Simulation summary

In2AlPAs2 [Pm], -1% uniaxial strain along [001] by PBEsol => atomic volume 25.3 A^3/atom
yttrium disulfide [P21/c] by PET-OMat-S (machine-learned potential) => shear modulus (VRH average) 42.47 GPa, Hill Young's modulus EH 107.6 GPa, polycrystalline Poisson's ratio ν (Hill average) 0.266, polycrystalline longitudinal sound velocity 5.638 km s⁻¹, polycrystalline transverse sound velocity 3.181 km s⁻¹, θD from elastic constants 386.9 K
C4H11NO2Se [Pmn21] by G0W0+BSE => binding energy Eb of the lowest-energy direct exciton 1.823 eV, E_opt (first bright exciton) 5.939 eV, refractive index at 589 nm including excitonic effects 1.608
Au5Co [Cmmm] by MS-PBEl => magnetization M 0.32 Bohr magnetons per atom
In2MgSiO6 [R-3], lattice fixed to that of MgY2SiO6 by PBEsol => θD from elastic constants 575.1 K
Ag3TeS3F [R3m] by r2SCAN => enthalpy of formation -0.38 eV/atom
SrLi2Ni [Cmcm], on the lattice of SrLi2Pd by PBEsol => K0 22 GPa
L12 Cu3Au by OFR2 (remark: doubtful) => average vF 8.316 10⁵ m/s
beta-ZnCePO, +0.75% isotropic strain within the (10-10) plane by PBEsol => lattice parameter along the a axis 3.923 Å, c lattice constant 30.68 Å, crystallographic density Dx 6.113 g cm⁻³, average nearest-neighbor distance 2.358 Å, d_min(P–first shell) 2.381 Å, maximum distance from P to its first-shell neighbors 2.526 Å [measured: unstrained ZnCePO (R-3m): a = 4.012, c = 31.21 Å]
Al2Ga3InN6 [C222], -2% isotropic strain within the (001) plane by HSE06 => calculated band gap 3.11 eV
Rb2GeBr2I2 [I4/mmm], (001) in-plane biaxial strain of +2%, no out-of-plane cell relaxation by PBEsol => hole conductivity effective mass (directional harmonic mean) 0.198 mₑ, strain energy 4.185 meV per atom, average in-plane normal stress (+ tensile, − compressive) 0.859 GPa
Al2Cr3NbC2 [P3m1], -1% isotropic strain within the (0001) plane by HSE06 => strain energy 3.215 meV per atom, average in-plane normal stress (+ tensile, − compressive) -4.194 GPa
NiCr2Ge [P4/mmm] by PBEsol => crystallographic density Dx 8.484 g cm⁻³, average nearest-neighbor distance 2.410 Å, lattice parameter along the a axis 3.409 Å, c lattice constant 3.963 Å, average distance from the Cr site to its 12 nearest neighbors 2.546 Å
BiInCs2Br6 [Fm-3m] by r2SCAN => conduction-band effective mass 0.16 mₑ
NiCs2BrCl5 [I4mm], -1.2% isotropic strain within the (001) plane by PET-OMat-S (machine-learned potential) => atomic volume 31.9 A^3/atom
lanthanum arsenate [I41/amd] by r2SCAN => shear modulus (VRH average) 37.17 GPa, Hill Young's modulus EH 101.0 GPa, C11 204.1 GPa, C12 37.81 GPa, C13 86.90 GPa
BiHfCa2O6 [R3] by r2SCAN => enthalpy of formation -2.82 eV/atom
CuRuF6 [P-31c] by r2SCAN => crystallographic density Dx 4.852 g cm⁻³, average nearest-neighbor distance 1.929 Å, lattice parameter along the a axis 4.880 Å, c lattice constant 9.249 Å, average distance from the Cu site to its 6 nearest neighbors 2.022 Å
RhPd3La4 [P-1], (001) in-plane biaxial strain of +2%, no out-of-plane cell relaxation by r2SCAN => average nearest-neighbor distance 3.000 Å, d_min(La–first shell) 2.959 Å, maximum distance from La to its first-shell neighbors 3.328 Å
C6H4ClNO2 [P1], P = 4 GPa by r2SCAN+D3(BJ) => lattice parameter along the a axis 3.365 Å, b lattice parameter 6.523 Å, c lattice constant 6.669 Å, crystallographic density Dx 2.037 g cm⁻³, average nearest-neighbor distance 1.206 Å, d_min(H–first shell) 1.077 Å [measured: C6H4ClNO2 (P1): a = 3.678, b = 6.937, c = 7.037 Å (single crystal, 90 K, single-crystal X-ray diffraction, on the paper's own axes)]
SrIr3Al2 [P6/mmm] by r2SCAN (remark: doubtful) => DOS near EF (about ±0.2 eV) 0.451 states/eV per atom
TiCoIrAl [P4222] by r2SCAN => K0 200 GPa
InIrNbLi [F-43m] by HSE12 => calculated minimum vertical band gap 1.830 eV, hole conductivity effective mass (directional harmonic mean) 0.300 mₑ
C6H16ClIN2Zn [C2/c], P = 3 GPa by SevenNet-l3i5+D3(BJ) (machine-learned potential) => atomic volume 8.7 A^3/atom [measured: C6H16ClIN2Zn (C2/c) at ambient pressure: volume = 10.90 Å³/atom (100 K, diffraction)]
Ba3CaPb2O9 [P-3m1] by PBEsol => DOS near EF (about ±0.4 eV) 0.841 states/eV per atom
CaVCrB6 [Imm2] by PET-OMAD-S (machine-learned potential) => atomic volume 9.2 A^3/atom
AlPt6Y2 [C2/m], +0.75% isotropic strain within the (001) plane by r2SCAN => lattice parameter along the a axis 9.672 Å, b lattice parameter 5.621 Å, c lattice constant 6.200 Å, crystallographic density Dx 13.99 g cm⁻³, average nearest-neighbor distance 2.587 Å, d_min(Y–first shell) 2.968 Å
K2HgCl4 [C2/m] by HSE06 (remark: doubtful: it includes the strain energy of another functional's geometry) => enthalpy of formation -1.46 eV/atom
Ta4TiAl3 [Fmmm] by r2SCAN => calculated band gap 0.00 eV
AgCuTiF8 [P3m1], P = 12 GPa by PBEsol => calculated band gap 0.00 eV
TaTiCo6 [Pmm2], +1% biaxial strain in the (001) plane by PBEsol => lattice parameter along the a axis 4.097 Å, b lattice parameter 5.082 Å, c lattice constant 4.468 Å, crystallographic density Dx 10.40 g cm⁻³, average nearest-neighbor distance 2.454 Å, d_min(Ti–first shell) 2.503 Å
Mg2Ge2Sb3P [C2] by MACE-MPA-0 (machine-learned potential) => lowest ω_opt(Γ) (< 0 if imaginary) 49.69 cm^-1